rev-vdW-DF2 predicts that Se4 Ta1 Te2 Ti2 (#156) has an E$_f$ of -0.8 eV per atom.
r²SCAN gives BaSrHf2O6 (P4/mmm) a computed band-gap energy of 4.2 eV.
r²SCAN predicts that Ba4CuAgSb2O8 (I4/mmm) has an E$_f$ of -1.8 eV per atom.
PET-OMat-S (machine-learned potential) gives N1 Nb1 Ti1 (#129) an arithmetic mean of the Voigt and Reuss shear moduli of 100.1 GPa, an E$_{VRH}$ of 259.9 GPa, an elastic stiffness coefficient c$_{11}$ of 361.4 GPa, an elastic stiffness coefficient c$_{12}$ of 126.6 GPa, an elastic stiffness coefficient c$_{13}$ of 151.0 GPa and an elastic stiffness coefficient c$_{33}$ of 347.1 GPa.
PET-OMat-S (machine-learned potential) gives C1 Hf1 N1 Ti1 (#160) an E$_f$ of -1.4 eV per atom.
SevenNet-0 (machine-learned potential) predicts that AuRhSe2 (P63/mmc) has a mean atomic volume of 23 A^3/atom.
vdW-DF2 gives Fe4 Re1 Ti1 (#216) an E$_f$ of -0.1 eV per atom.
SevenNet-l3i5 (machine-learned potential) gives Ba1 Ca1 O6 Sn2 (#38) an E$_f$ of -2.1 eV per atom.
r²SCAN gives Cd1 Se4 Sn2 Zn1 (#121) a mean atomic volume of 31 A^3/atom.
GGA-PBEsol predicts that Al6 Cu1 Ni1 Rh4 (#12) has a bulk modulus B$_0$ of 188 GPa.
PBEsol+DMFT gives La1 N1 Ni2 Si2 (#123) a maximum PM-phase persistent d-shell moment of 0.067 Bohr magnetons, a largest instantaneous d-electron local moment of 1.043 Bohr magnetons and a quasiparticle mass renormalisation of 1.179.
r2SCAN+rVV10 gives tetragonal TiIr a mean atomic volume of 15 A^3/atom. In experiments on it, the volume is 15.21 Å³/atom (diffraction).
GGA-PBEsol gives P1 Se5 Zr4 (#12) (+2.4% biaxial (001) strain at constant perpendicular cell length) a computed band-gap energy of 0.0 eV.
B1WC predicts that Ge1 O4 Si1 (#4) has a computed band-gap energy of 5.6 eV.
v2-sregTM gives Co2 Cr2 Nb1 Ta1 (#44) a DOS near E$_F$ (about ±0.2 eV) of 1.321 states/eV per atom.
GFN1-xTB (tight binding) gives Nb1 S8 W1 Zr2 (#156) (remark: doubtful: it relaxed to a cell whose proportions differ from the given one's by over 8%) a DOS near E$_F$ (about ±0.4 eV) of 0.509 states/eV per atom.
GGA-PBEsol gives Ag2 V1 Zn5 (#139) a magnetic moment of 0.1 Bohr magnetons per atom.
GGA-PBEsol predicts that rock-salt NaF (Fm-3m) (+1.6% biaxial strain in the (001) plane, other dimensions held) has a mean NN distance of 2.314 Å, a minimum first-shell distance around F of 2.314 Å and a first-shell F bond distance (max.) of 2.351 Å.
MACE-MPA-0 (machine-learned potential) gives C6 Ir2 Mg1 (#65) a lowest optical-branch frequency at the BZ center (negative for an imaginary mode) of -217.4 cm^-1.
GGA-PBEsol predicts that AuCu3-type YTl3 (Pm-3m) has a volumetric mass density of 11.41 g/cm³, a mean NN distance of 3.306 Å, a lattice parameter along the a axis of 4.675 Å and a ⟨d$_{NN}$⟩ (Y site, 12-fold coordination) of 3.306 Å. Measurements on YTl3 (Pm-3m) find a = 4.68 Å (diffraction).
vdW-DF-cx gives Mg2LuWO6 (R3) an E$_f$ of -2.9 eV per atom.
LDA gives Co2 Fe1 Sn1 (#123) a magnetic moment of 1.3 Bohr magnetons per atom. In the lab, Co2 Fe1 Sn1 (Fm-3m) shows a saturation moment per atom of 1.295 μB (film, 5 K, magnetometry).
HSE gives As3 Lu2 Y1 (#139) a computed band-gap energy of 0.0 eV.
RPA@r2SCAN gives Ag1 Ni2 Pb1 (#139) (remark: doubtful: it includes the strain energy of another functional's geometry) an E$_f$ of 0.2 eV per atom.
GGA-PBEsol predicts that Na2CoF2Cl2 (C2/m) (spins up-down-up-down) (remark: doubtful: the cells may be in different spin or electronic states, so their differences needn't come from the stated change) has a ΔE with respect to the parallel-spin start of -41.72 meV per Co atom.
rMS-RPBEl gives Be1 Se2 Te3 Zn4 (#160) a hole conductivity effective mass (directional harmonic mean) of 0.288 mₑ.
MACE-MPA-0 (machine-learned potential) gives Mg2Cd3S3Se2 (Imm2) (+1% uniaxial strain along [001], other dimensions held) a ΔE vs. the undeformed cell of 0.482 meV/atom and a uniaxial stress (tension positive) of 0.580 GPa.
r²SCAN gives Au3 Pd1 Zr2 (#99) an E$_f$ of -0.7 eV per atom.
r2SCAN+D3(BJ) gives 3R-Ta$_2$CS$_2$ a mean atomic volume of 16 A^3/atom.
rVV10 predicts that C$_{17}$H$_{22}$B$_{10}$ (#2) (remark: doubtful) has a mean atomic volume of 9 A^3/atom. In the lab, C17H22B10 (P-1) shows a volume of 9.63 Å³/atom (293 K, diffraction).
r²SCAN gives Cr1 Li2 Na1 O4 (#121) (under 5 GPa pressure) a DOS near E$_F$ (about ±0.2 eV) of 0.291 states/eV per atom, a spin polarization near the Fermi level of 100 % and a largest local magnetic moment (spin contribution) of 0.993 Bohr magnetons.
HSE06+D3 gives S5 Te1 Ti1 W2 (#8) (+1% biaxial (001) strain at constant perpendicular cell length) a computed min. direct gap of 0.885 eV, a ΔE vs. the undeformed cell of 1.474 meV/atom and an average in-plane stress (σ$_{xx}$ + σ$_{yy}$)/2 (tensile > 0) of 1.452 GPa.